When a two-dimensional crystal of arsenic tritelluride (As₂Te₃) (space group C2/m) (2 layers) is calculated with DFT-LDA, the computed minimum direct band gap is 0.599 eV. Measurements on bulk As2Te3 (monoclinic, C2/m) find a band gap of 1.0 eV (0 K).

When the (010) surface of AlGa2As3 (space group Cmc21) (10.4 Å film) is calculated with HSE06@PBE, the computed minimum direct band gap is 2.011 eV.

We ran GGA-PBE on the MgInAlO₄(112̄0) surface (space group R3m) (8.2 Å film) and found that its computed minimum direct band gap is 1.972 eV.

When the Pb₄S₃Se(112̄0) surface (space group R3̄m) (4.2 Å film) is calculated with HSE03, the computed minimum direct band gap is 2.209 eV.

When InGaPAs (space group P3m1) is calculated with HSEsol, the computed minimum direct band gap is 0.585 eV.

We ran GGA-PBE on the (010) surface of K2PtS2 (space group Immm) (6.9 Å film) and found that its computed minimum direct band gap is 1.573 eV.

When the (11-20) surface of MgZn3O4 (space group R-3m) (6.1 Å film) is calculated with HSE03, the computed minimum direct band gap is 1.740 eV. Measurements on MgZn3O4 (alloy, P63mc) find a band gap of 3.83 eV (film, optical absorption).

When the (11-20) surface of wurtzite GaAs (space group P63mc) (10.1 Å film) is calculated with HSE06@PBE, the computed minimum direct band gap is 1.689 eV. Measurements on bulk GaAs (sphalerite, F-43m) find a band gap of 1.43 eV (at Γ).

We ran HSE06@PBE on InAl₂P₂As (space group P3m1) and found that its computed minimum direct band gap is 1.883 eV.

We ran PBE+D3(BJ) on SnSiS2Se2 (space group Pm) (remark: doubtful: the gap is so narrow that the bands may be crossed or inverted) and found that its computed minimum direct band gap is 0.740 eV.

We ran HSE06@PBE on the Sn₂Ge₄Se₃Te₃(010) surface (space group Cm) (6.3 Å film) and found that its computed minimum direct band gap is 1.175 eV.

When the Sr₃P₄(010) surface (space group Fdd2) (8.6 Å film) is calculated with GGA-PBEsol, the computed minimum direct band gap is 1.004 eV.